cubic YGaF6 (Fm-3m)
functional: r2SCAN
average volume per atom: 16.7 Å3/atom

rhombohedral YAuSn (R3m)
functional: r²SCAN+rVV10
average volume per atom: 24.3 Å3/atom
expt.: YAuSn (P63mc): volume = 22.87 Å³/atom (diffraction)

monoclinic AcGaN (C2/m)
functional: r²SCAN+rVV10
average volume per atom: 20.8 Å3/atom

monoclinic Ca3BiO3I3 (P21/m)
functional: r²SCAN+rVV10
average volume per atom: 25.6 Å3/atom

trigonal NiTiS2 (P3m1)
functional: PBEsol
average volume per atom: 15.0 Å3/atom

V2BO4 (F-43m)
functional: PBE
average volume per atom: 8.3 Å3/atom

orthorhombic KNiAs (Pnma)
functional: r2SCAN
average volume per atom: 25.3 Å3/atom

tetragonal Rb2NiMnCl6 (P4/mmm)
functional: r²SCAN+U
average volume per atom: 24.5 Å3/atom